[PET-OMat-S (machine-learned potential)] orthorhombic Ni3Pt3CoPd in Pmm2: shear modulus (Hill average) = 81.57 GPa, Young's modulus (Hill average) = 215.2 GPa
[DFT (PBEsol)] Li2FeCoO4 in C2/m: shear modulus (Hill average) = 67.04 GPa, Young's modulus (Hill average) = 171.7 GPa, largest spin moment on one atom = 3.629 μB
[PBE+D3(BJ)] rhombohedral AsPSeTe2 in R3m: shear modulus (Hill average) = 30.69 GPa, Young's modulus (Hill average) = 75.13 GPa, elastic constant C11 = 116.2 GPa, elastic constant C12 = 23.61 GPa, elastic constant C13 = 26.19 GPa
[MACE-MPA-0 (machine-learned potential)] tetragonal Ni2CoFe2 in I4mm: shear modulus (Hill average) = 63.79 GPa, Young's modulus (Hill average) = 169.7 GPa, elastic constant C11 = 288.8 GPa, elastic constant C12 = 53.15 GPa, elastic constant C13 = 151.1 GPa, elastic constant C33 = 212.0 GPa
[DFT (PBEsol)] tetragonal ordered Sc0.5In0.5N in P4/mmm: shear modulus (Hill average) = 120.9 GPa, Young's modulus (Hill average) = 300.3 GPa, elastic constant C11 = 381.5 GPa, elastic constant C12 = 82.41 GPa, elastic constant C13 = 126.8 GPa
[EAM (force field)] monoclinic Al3MoTi4 in Cm (remark: doubtful): shear modulus (Hill average) = 25.84 GPa, Young's modulus (Hill average) = 70.37 GPa, Poisson's ratio (Hill average) = 0.362, longitudinal speed of sound in a polycrystal = 5.234 km/s, transverse speed of sound in a polycrystal = 2.435 km/s, elastic Debye temperature = 314.1 K
[SevenNet-l3i5 (machine-learned potential)] tetragonal ordered InP0.5As0.5 in P-4m2: shear modulus (Hill average) = 26.60 GPa, Young's modulus (Hill average) = 68.01 GPa, elastic constant C11 = 87.97 GPa, elastic constant C12 = 25.63 GPa, elastic constant C13 = 37.85 GPa, elastic constant C33 = 81.74 GPa
[DFT (PBE)] trigonal ordered AlSb0.75As0.25 in P3m1: shear modulus (Hill average) = 29.68 GPa, Young's modulus (Hill average) = 74.86 GPa, elastic constant C11 = 94.93 GPa, elastic constant C12 = 34.23 GPa, elastic constant C13 = 25.08 GPa
[PET-MAD-S 1.6+D3(BJ) (machine-learned potential)] monoclinic AlB5N5P in Cm: shear modulus (Hill average) = 55.97 GPa, Young's modulus (Hill average) = 135.9 GPa, Poisson's ratio (Hill average) = 0.214
[PET-MAD-S 1.6 (machine-learned potential)] Pb3Si5 in P3m1: shear modulus (Hill average) = 14.43 GPa, Young's modulus (Hill average) = 38.36 GPa, elastic constant C11 = 82.39 GPa, elastic constant C12 = 31.57 GPa, elastic constant C13 = 20.64 GPa, elastic constant C33 = 45.47 GPa
[DFT (PBE)] orthorhombic PtHfS2Se2 in Imm2: shear modulus (Hill average) = 19.17 GPa, Young's modulus (Hill average) = 48.98 GPa, Poisson's ratio (Hill average) = 0.277, longitudinal speed of sound in a polycrystal = 2.953 km/s, transverse speed of sound in a polycrystal = 1.639 km/s
[PET-MAD-S 1.6 (machine-learned potential)] rhombohedral Ta2CAl in R-3m: shear modulus (Hill average) = 102.7 GPa, Young's modulus (Hill average) = 253.1 GPa, elastic constant C11 = 314.5 GPa, elastic constant C12 = 89.41 GPa, elastic constant C13 = 95.96 GPa, elastic constant C33 = 236.6 GPa [expt.: Ta2CAl (P63/mmc): shear modulus 121 GPa (polycrystal, experiment), Young's modulus 292 GPa (polycrystal, experiment)]
[PET-OMat-S (machine-learned potential)] B2 RhAl in Pm-3m, constrained to the MnRh lattice: shear modulus (Hill average) = 83.78 GPa, Young's modulus (Hill average) = 215.2 GPa, elastic constant C11 = 258.0 GPa, elastic constant C12 = 120.5 GPa, elastic constant C44 = 95.63 GPa, Poisson's ratio (Hill average) = 0.284
[MACE-MPA-0 (machine-learned potential)] triclinic ordered ScTa0.5Nb0.5O4 in P1: shear modulus (Hill average) = 69.40 GPa, Young's modulus (Hill average) = 181.2 GPa, highest zone-centre vibration of the computed cell = 813.0 cm⁻¹, energy relative to the P2 order with 75% unlike pairs = 35.13 meV/atom, Poisson's ratio (Hill average) = 0.305, longitudinal speed of sound in a polycrystal = 6.641 km/s
[PET-OMat-S (machine-learned potential)] Zr10Ge7 in P-31m: shear modulus (Hill average) = 66.05 GPa, Young's modulus (Hill average) = 166.4 GPa, elastic constant C11 = 226.8 GPa, elastic constant C12 = 76.94 GPa, elastic constant C13 = 60.99 GPa, elastic constant C33 = 191.9 GPa
[PET-MAD-S 1.6 (machine-learned potential)] wurtzite indium monoantimonide in P63mc: shear modulus (Hill average) = 20.39 GPa, Young's modulus (Hill average) = 52.93 GPa, elastic constant C11 = 73.55 GPa, elastic constant C12 = 32.64 GPa, elastic constant C13 = 23.66 GPa, elastic constant C33 = 86.32 GPa [expt.: InSb (F-43m): shear modulus 22.1 GPa (isotropic average of measured elastic constants); InSb (zincblende, F-43m): Young's modulus 61.9 GPa (isotropic polycrystal average)]
[DFT (PBE)] diamond cubic Si in Fd-3m: shear modulus (Hill average) = 62.22 GPa, Young's modulus (Hill average) = 151.4 GPa, elastic constant C11 = 152.7 GPa, elastic constant C12 = 57.02 GPa, elastic constant C44 = 74.17 GPa [expt.: shear modulus 66.6 GPa (isotropic aggregate from single-crystal elastic data), Young's modulus 169 GPa (single crystal, bulk crystal), C11 166 GPa (diamond, single crystal, pure), C12 64 GPa (single crystal, 300 K), C44 79 GPa (298 K)]
[EAM (force field)] hcp Ag in P63/mmc: shear modulus (Hill average) = 30.09 GPa, Young's modulus (Hill average) = 82.39 GPa, elastic constant C11 = 152.6 GPa, elastic constant C12 = 92.89 GPa, elastic constant C13 = 68.86 GPa, elastic constant C33 = 178.0 GPa [expt.: Ag (Fm-3m): shear modulus 27 GPa (approximate); Ag (fcc, Fm-3m): Young's modulus 76 GPa (293 K)]
[PET-MAD-S 1.6 (machine-learned potential)] orthorhombic ordered Ga0.5Al0.5P in Pmn21: shear modulus (Hill average) = 48.72 GPa, Young's modulus (Hill average) = 121.7 GPa, Poisson's ratio (Hill average) = 0.249, Vickers hardness (empirical estimate) = 7.357 GPa, longitudinal speed of sound in a polycrystal = 6.723 km/s, transverse speed of sound in a polycrystal = 3.888 km/s
[PET-OMat-S (machine-learned potential)] BaSrV2O6 in P4/mmm: shear modulus (Hill average) = 69.58 GPa, Young's modulus (Hill average) = 182.0 GPa, elastic constant C11 = 212.7 GPa, elastic constant C12 = 134.6 GPa, elastic constant C13 = 128.9 GPa, elastic constant C33 = 212.8 GPa
[DFT (PBEsol)] cubic PdKCsF6 in F-43m: shear modulus (Hill average) = 7.47 GPa, Young's modulus (Hill average) = 19.47 GPa, elastic constant C11 = 26.30 GPa, elastic constant C12 = 11.48 GPa, elastic constant C44 = 7.52 GPa
[PET-OMAD-S (machine-learned potential)] monoclinic ordered Pb3ZnS1.5Se2.5 in Pm: shear modulus (Hill average) = 18.89 GPa, Young's modulus (Hill average) = 49.55 GPa, Poisson's ratio (Hill average) = 0.312, longitudinal speed of sound in a polycrystal = 3.072 km/s, transverse speed of sound in a polycrystal = 1.606 km/s, elastic Debye temperature = 179.6 K
[MACE-MPA-0+D3(BJ) (machine-learned potential)] hexagonal CdS (cadmium(II) sulfide) in P63mc, constrained to the CdSe lattice: shear modulus (Hill average) = 16.40 GPa, Young's modulus (Hill average) = 41.17 GPa, elastic constant C11 = 50.26 GPa, elastic constant C12 = 19.64 GPa, elastic constant C13 = 12.65 GPa, elastic constant C33 = 61.85 GPa [expt.: unstrained CdS (P63mc): shear modulus 15 GPa, Young's modulus 41 GPa (polycrystal, 298 K), C11 90.7 GPa, C13 51 GPa; unstrained CdS (wurtzite, P63mc): C12 50.4 GPa, C33 91.83 GPa (single crystal, 300 K, adiabatic)]
[MACE-MPA-0 (machine-learned potential)] orthorhombic MoCrN2 in Pmm2: shear modulus (Hill average) = 164.0 GPa, Young's modulus (Hill average) = 424.9 GPa, Poisson's ratio (Hill average) = 0.295, longitudinal speed of sound in a polycrystal = 8.386 km/s, transverse speed of sound in a polycrystal = 4.519 km/s, elastic Debye temperature = 719.5 K
[DFT (PBEsol)] wurtzite mercury(II) sulfide (remark: doubtful): shear modulus (Hill average) = 12.60 GPa, Young's modulus (Hill average) = 35.33 GPa, elastic constant C11 = 77.34 GPa, elastic constant C12 = 55.32 GPa, elastic constant C13 = 45.84 GPa, elastic constant C33 = 88.52 GPa
[DFT (PBE)] trigonal ordered In0.5Ga0.5As0.5Sb0.5 in P3m1: shear modulus (Hill average) = 26.36 GPa, Young's modulus (Hill average) = 66.46 GPa, elastic constant C11 = 85.11 GPa, elastic constant C12 = 31.90 GPa, elastic constant C13 = 20.64 GPa, elastic constant C33 = 100.4 GPa
[DFT (PBEsol)] rhombohedral ordered Si0.5Ge0.5 in R3: shear modulus (Hill average) = 55.53 GPa, Young's modulus (Hill average) = 135.9 GPa, elastic constant C11 = 164.9 GPa, elastic constant C12 = 46.52 GPa, elastic constant C13 = 31.37 GPa
[EAM (force field)] Ta2W3 in C2/m: shear modulus (Hill average) = 114.4 GPa, Young's modulus (Hill average) = 299.0 GPa, Poisson's ratio (Hill average) = 0.307, longitudinal speed of sound in a polycrystal = 4.740 km/s, transverse speed of sound in a polycrystal = 2.502 km/s, elastic Debye temperature = 326.4 K [expt.: Ta0.40W0.60 (alloy, A2 (bcc), Im-3m): Debye temperature 317 K (calorimetric, low-temperature limit); Ta0.4W0.6 (alloy, Im-3m): Young's modulus 290 GPa (polycrystal, powder metallurgy, read from smoothed curve)]
[PET-OMat-S (machine-learned potential)] TaNbTiN3 in P-62m: shear modulus (Hill average) = 156.4 GPa, Young's modulus (Hill average) = 392.1 GPa, highest zone-centre vibration of the computed cell = 677.1 cm⁻¹, energy relative to the P-6 order = -5.563 meV/atom
[r2SCAN meta-GGA] ZrPN3 in Amm2: shear modulus (Hill average) = 63.20 GPa, Young's modulus (Hill average) = 169.2 GPa, Poisson's ratio (Hill average) = 0.338, longitudinal speed of sound in a polycrystal = 8.300 km/s, transverse speed of sound in a polycrystal = 4.102 km/s
[vdW-DF-cx] zinc-blende ZnSe in F-43m: shear modulus (Hill average) = 19.66 GPa, Young's modulus (Hill average) = 53.81 GPa, elastic constant C11 = 83.78 GPa, elastic constant C12 = 60.27 GPa, elastic constant C44 = 27.75 GPa [expt.: shear modulus 29.1 GPa, Young's modulus 68.9 GPa, C11 90 GPa (zincblende, 298 K), C12 50.2 GPa (cubic, single crystal, 298 K), C44 40 GPa]
[PET-OMat-S (machine-learned potential)] tetragonal Zn2MgNi in P4/mmm: shear modulus (Hill average) = 31.83 GPa, Young's modulus (Hill average) = 84.69 GPa, elastic constant C11 = 100.8 GPa, elastic constant C12 = 89.87 GPa, elastic constant C13 = 71.65 GPa, elastic constant C33 = 90.61 GPa